Calculated properties

Crystal, Space group, System, Functional, Remark, Result, experimental value
Si2CGe(11-20) surface, No. 156, d_slab = 5.2 Å, DFT-PBE, -, average nearest-neighbor distance ⟨d_NN⟩ 2.054 Å; film thickness (nucleus to nucleus) 4.796 Å; minimum interatomic distance 1.739 Å, -
NiAs-type NiBi, P63/mmc, "(11-20) surface, 8.2 Å film", SevenNet-l3i5 (machine-learned potential), -, surface energy σ 0.7 J m⁻², -
Ti3Nb3Al2C4, No. 156, -, DFT-r2SCAN, -, average DOS within approximately ±0.4 eV of the Fermi level 0.341 states/eV per atom, -
WMo4, Fmmm, "(010) surface, 8.8 Å film", DFT (LDA), -, computed bandgap 0.0 eV, -
SnSi3(11-20) surface, No. 160, "film thickness: 8.1 Å, termination: H", DFT-PBE, -, surface formation energy with respect to the bulk and H2 molecules 0.098 J m⁻², -
ScGaAlN3(110) surface, No. 107, d_slab = 6.5 Å, DFT-PBEsol, -, computed bandgap 1.5 eV, -
Li3Sb, No. 194, -, DFT (LDA), -, average volume per atom 18 Å^3/atom, volume = 19.88 Å³/atom (diffraction)
RuCoNiAl, No. 216, -, PET-OMat-S (machine-learned potential), -, average volume per atom 12 Å^3/atom, -
melilite-type La2Si3N4O3(100) surface, -, d_slab = 3.9 Å, DFT-r2SCAN, -, electron affinity (EA) 1.5 eV, -
WHf2MoS5Se3, No. 6, -, PBE+D3(BJ), -, crystallographic density D_x 7.101 g cm⁻³; average nearest-neighbor distance ⟨d_NN⟩ 2.483 Å; unit-cell edge length a 5.897 Å; b-axis length 3.340 Å; cell parameter along the c axis 12.28 Å; lattice angle β of the conventional cell 91.14 deg, -
Zn3SSeTe(11-20) surface, No. 156, d_slab = 6.0 Å, MACE-MPA-0 (machine-learned potential), -, surface energy σ 0.3 J m⁻², -
NiSeS, P21/c, "(001) surface, 5.7 Å film", DFT-PBE, doubtful, average DOS within approximately ±0.2 eV of the Fermi level 0.599 states/eV per atom, -
YScAlN3, P3m1, "Pb substituting for Al, 1 in 4", mBJ, -, computed largest energy gap near the Fermi level 1.434 eV; computed E_LUMO − E_HOMO 0.000 eV, -
Cd2SeTe, P3m1, "Bi substituting for Te, 1 in 9", DFT-PBE, -, energy of substitution 1.8 eV, -
SiSn, No. 160, "substitutional Bi impurity at the Sn site (Bi_Sn) (site 4 of 5), doped with 20% bismuth", DFT-r2SCAN, doubtful, average DOS within approximately ±0.4 eV of the Fermi level 0.307 states/eV per atom, -
PbSn3O8(100) surface, No. 65, d_slab = 6.8 Å, PBE+D3, -, ionization potential 7.5 eV, -
matlockite-type BaFCl, P4/nmm, "(100) surface, 10.9 Å film", PBE0@PBE, -, computed bandgap 6.8 eV, -
Si2GeN4, No. 74, -, r2SCAN+D3(BJ)-ATM, -, maximum zone-centre vibrational frequency of the computational cell 938.3 1/cm; ΔE_mix vs. Fd-3m Ge3N4 and Fd-3m Si3N4 62.51 meV/atom, -
Au3CuSn4(100) surface, No. 12, d_slab = 5.4 Å, DFT-PBEsol, -, surface energy σ 1.0 J m⁻², -
NaIn2Ga3O6, -, two-dimensional crystal, DFT-PBEsol, doubtful, work function Φ 4.2 eV, -
TiSiC2(10-10) surface, No. 186, d_slab = 14.0 Å, DFT (LDA), -, computed min. direct gap 0.480 eV, -
Cd2ZnSSe2(100) surface, No. 119, d_slab = 8.4 Å, MACE-MPA-0 (machine-learned potential), -, surface energy σ 0.3 J m⁻², -
MgZnSiGeO6, R3, -, DFT-PBE, -, average volume per atom 10 Å^3/atom, -
Hg4ZnCdTe6, C2, -, DFT-PBE, -, average volume per atom 32 Å^3/atom, -